Computed values

Task: estimate the r²SCAN+D3(BJ) result for C₁₀F₈ (No. 14) (at 1.5 GPa).
Answer: computed band gap 3.21 eV

Q: What does LAK give for RaAs₂O₆ (No. 162)?
A: The ΔEf is -1.94 eV per atom.

Task: estimate the HSE06+BSE result for C₃H₃BrO₂ (No. 36) (at 1 GPa).
Answer: median optical transition energy E_med 7.769 eV

Q: What does PBEsol give for copper aluminum ditelluride (No. 84)?
A: The computed direct band gap is 1.773 eV.
Experiment gives CuAlTe2 (I-42d) a band gap of 2.06 eV.

Q: What does r2SCAN give for Li2CdSTe (P3m1)?
A: The hole eff. mass (directional harmonic avg.) is 0.380 m_0.

Q: What does PET-OMat-S (machine-learned potential) give for Ni₅Pt₆Co (No. 65) (remark: without LO-TO splitting)?
A: The highest optical phonon frequency at Γ is 235 1/cm.

Task: estimate the EV93 result for Ni₈Fe₃Mn (No. 69) (under +4.5% shear between [001] and [010]).
Answer: density of states N(E) averaged over approximately EF ± 0.4 eV 0.864 states/eV per atom, spin polarisation of the electronic states near the Fermi level -45.12 % and maximum site-projected spin moment 3.132 μB

Q: What does HSE06 give for Co2CuIn4 (C2/m) (on the lattice of Co2CuAl4)?
A: The density of states N(E) averaged over approximately EF ± 0.2 eV is 0.212 states/eV per atom, the spin polarisation of the electronic states near the Fermi level is -18.31 % and the maximum site-projected spin moment is 1.357 μB.

Q: What does r2SCAN give for magnesium cyanamide (No. 194)?
A: The average electron effective mass is 0.74 m_0.

Task: estimate the r²SCAN+rVV10 result for ZrPt₃O (No. 221).
Answer: cell volume per atom 15.7 A^3/atom

Q: What does r2SCAN give for Ir₄RuCr₄ (No. 44)?
A: The cell volume per atom is 13.0 A^3/atom.

Q: What does HSE06 give for AlGaInSb₃ (No. 8) (under uniaxial strain of +3% in the [001] direction)?
A: The cell volume per atom is 31.3 A^3/atom.

Task: estimate the PBEsol result for CoNi2In3 (P4/mmm).
Answer: density of states N(E) averaged over approximately EF ± 0.2 eV 0.545 states/eV per atom, spin polarisation of the electronic states near the Fermi level 0.78 %, Voigt–Reuss–Hill shear modulus 51.05 GPa, Hill Young's modulus EH 136.7 GPa, stiffness matrix element C11 180.2 GPa and stiffness matrix element C12 119.2 GPa

Q: What does HSE06+D3 give for C₄H₁₂Br₄FeAs (No. 216) (under +1.5% shear between [001] and [110]) (remark: doubtful: the result may have an error that comes from the set-up or the analysis)?
A: The average electron effective mass is 3.41 m_0.

Task: estimate the M08-HX result for In4Al2Sb3As3 (P-4m2) (+2.4% biaxial strain in the (001) plane).
Answer: computed direct band gap 2.475 eV and median optical transition energy E_med 6.140 eV

Q: What does QSGW give for CsPbGeO3F (P-6m2)?
A: The computed direct band gap is 6.320 eV.

Task: estimate the PET-OMat-S (machine-learned potential) result for In₈Ag (No. 139) (at 2 GPa).
Answer: cell volume per atom 24.9 A^3/atom

Q: What does PBEsol+DMFT give for Fe₂Sr₂NaN₃ (No. 15) (uniaxial ε_[100] = -4.5%, ε⊥ = 0)?
A: The computed band gap is 0.33 eV.

Q: What does HSE06 give for ZnPt₂Sc (No. 225)?
A: The density of states N(E) averaged over approximately EF ± 0.2 eV is 0.387 states/eV per atom and the mean Fermi velocity ⟨vF⟩ is 8.955 10⁵ m/s.

Q: What does r2SCAN give for CrCo5 (P4/mmm)?
A: The density of states N(E) averaged over approximately EF ± 0.2 eV is 0.836 states/eV per atom, the spin polarisation of the electronic states near the Fermi level is -36.17 % and the maximum site-projected spin moment is 1.967 μB.

Task: estimate the HISS result for K2Li2HfS4 (C2/m).
Answer: elastic-constant Debye temperature TD 323.0 K

Task: estimate the PBEsol+DMFT result for TaTi₃C₃ (No. 63).
Answer: maximum dynamically screened moment of a d shell in the paramagnetic state 0.032 μB, largest instantaneous d-shell magnetic moment 1.525 μB and quasi-particle mass in units of the bare band mass 1.051

Q: What does SevenNet-l3i5 (machine-learned potential) give for WMnSrO₆ (No. 149)?
A: The cell volume per atom is 13.9 A^3/atom.

Task: estimate the r2SCAN result for SiSb4Se7 (P-3m1) (remark: doubtful: the gap is so narrow that the bands may be inverted).
Answer: hole eff. mass (directional harmonic avg.) 0.180 m_0

Q: What does r2SCAN give for GeSi2 (Cmcm)?
A: The ρ is 4.149 g/cm³, the average nearest-neighbor distance is 2.537 Å, the a-axis length is 3.438 Å, the unit-cell edge length b is 17.32 Å, the length of lattice vector c is 3.463 Å and the mean distance d_avg of the 10 nearest atoms from the Ge site is 2.905 Å.

Q: What does OFR2 give for Sn₃Ag₄Se₈ (No. 166)?
A: The density of states N(E) averaged over approximately EF ± 0.4 eV is 0.289 states/eV per atom.

Task: estimate the PET-OMat-S (machine-learned potential) result for Sn₄AgNi₂ (No. 166).
Answer: incompressibility 74 GPa

Q: What does PBEsol+DMFT give for CuRuW (No. 107)?
A: The maximum dynamically screened moment of a d shell in the paramagnetic state is 0.199 μB, the largest instantaneous d-shell magnetic moment is 1.514 μB and the quasi-particle mass in units of the bare band mass is 1.159.

Task: estimate the r2SCAN result for GaAlAg₂GeO₆ (No. 5).
Answer: ΔEf -1.79 eV per atom

Task: estimate the AM05 result for Rh₃RuZr₂Hf₂ (No. 1).
Answer: computed band gap 0.00 eV

Task: estimate the r²SCAN+rVV10 result for PdCoFe₁₀ (No. 12) (under uniaxial strain of -2% in the [010] direction).
Answer: net magnetic moment μ 2.49 μ_B/atom

Q: What does HSE12s give for C₃H₃N₃S₃ (No. 2)?
A: The computed band gap is 3.05 eV.